Simulation summary

MACE-MPA-0 (machine-learned potential) predicts that NbTi2O6 (space group P-31m) has an elastic modulus C44 of 93.09 GPa, a VRH Poisson's ratio of 0.311, a polycrystalline longitudinal sound velocity of 8.045 km s⁻¹, a speed of sound (shear waves, polycrystal) of 4.212 km s⁻¹ and a Θ_D (elastic) of 629.0 K.
SevenNet-l3i5 (machine-learned potential) predicts that Co2P (space group I4/mmm) has an average volume per atom of 11.6 Å3/atom. Experimentally, Co2P (Pnma) has a volume of 10.92 Å³/atom (diffraction).